Calculated properties

Compound & Space group & Case & Method & Remark & Result & lab value \\
\hline
hexagonal Ag8HgSr2Zn & P-6m2 & - & PET-MAD-S 1.6 (machine-learned potential) & - & volume 21.8 Å³/atom & - \\
rhombohedral F6FeRh & R-3 & - & HSE06 & - & energy of formation -2.24 eV/atom & - \\
rhombohedral Cs3NbSe3Te & R3m & - & r²SCAN+D3(BJ) & - & energy of formation -1.27 eV/atom & - \\
rhombohedral Cd3MgPd6Si2 & R3m & - & BEEF-vdW & - & volume 17.1 Å³/atom & - \\
rock salt germanium monoselenide & - & - & rVV10 & doubtful: the gap is so narrow that the bands may be crossed or inverted & theoretical band gap 0.12 eV & GeSe (Pnma): band gap 1.08 eV (powder, optical reflectance) \\
tetragonal CoCu2IrNi4 & I4/mmm & - & r2SCAN & - & volume 11.3 Å³/atom & - \\
tetragonal In4NP2Sb & P-4m2 & - & r2SCAN & - & volume 24.7 Å³/atom & - \\
trigonal C6NbTi5 & P-3m1 & +1.5% uniaxial strain along [0001] & AM05 & - & density of states within about 0.4 eV of the Fermi level 0.231 states/eV per atom & - \\
monoclinic CdO16W4Zn3 & P2 & - & r2SCAN & - & static permittivity 17.6 & - \\
orthorhombic Ca2PtZn & Amm2 & - & r2SCAN & - & volume 24.4 Å³/atom & - \\
rhombohedral I2KTl & R3m & +3% uniaxial strain along [11-20] & PET-OMat-S (machine-learned potential) & - & energy relative to the unstrained cell 1.340 meV/atom; uniaxial stress, positive in tension 0.306 GPa & - \\
CaScAg2Pb2 & P-3m1 & on the lattice of CaScCu2Pb2 & PBEsol & without LO-TO splitting & top optical phonon 223 cm-1 & - \\